DFT results

Crystal & Space group & System & Theory & Atomic volume [Å^3/atom] & expt. \\
\hline
ordered Rb$_{0.75}$K$_{0.25}$I & Cmmm & - & r2SCAN+D4 & 48.4 & - \\
PbGe8C & R3m & - & SCAN+rVV10 & 21.9 & - \\
ordered Hf$_{0.5}$Ti$_{0.5}$O$_2$ & I4$_1$md & [001] axis strained uniaxially by +3.6% & PET-OMat-S+D3(BJ) (machine-learned potential) & 11.7 & - \\
dhcp palladium & P6$_3$/mmc & [11-20] axis strained uniaxially by +1.6% & MEAM (force field) & 14.8 & unstrained Pd (Fm-3m): volume = 14.71 Å³/atom (diffraction) \\
hexagonal molybdenum(IV) telluride & - & [0001] axis strained uniaxially by -0.5% & rev-vdW-DF2 & 25.4 & unstrained MoTe2 (P63/mmc): volume = 24.96 Å³/atom (diffraction) \\
AuSbS2 & Cm & - & rev-vdW-DF2 & 23.4 & - \\
As$_2$CsK$_2$Rb$_3$ & P3m1 & [0001] axis strained uniaxially by -1% & SevenNet-0 (machine-learned potential) & 43.3 & - \\
CuHfTa & I4mm & - & PET-MAD-S 1.6 (machine-learned potential) & 17.3 & - \\
defect stannite zinc indium selenide & - & - & r²SCAN & 27.6 & ZnIn2Se4 (I-4): volume = 26.60 Å³/atom (diffraction) \\
M'-gadolinium orthotantalate & - & (001) plane strained biaxially by +2% & r²SCAN & 13.0 & unstrained GdTaO4 (P2/c): volume = 12.61 Å³/atom (diffraction) \\
Cl$_6$PdSr & R-3 & - & N12 & 26.0 & - \\
La$_2$LuO$_6$Sc & P-6m2 & - & GGA-PBEsol & 18.9 & - \\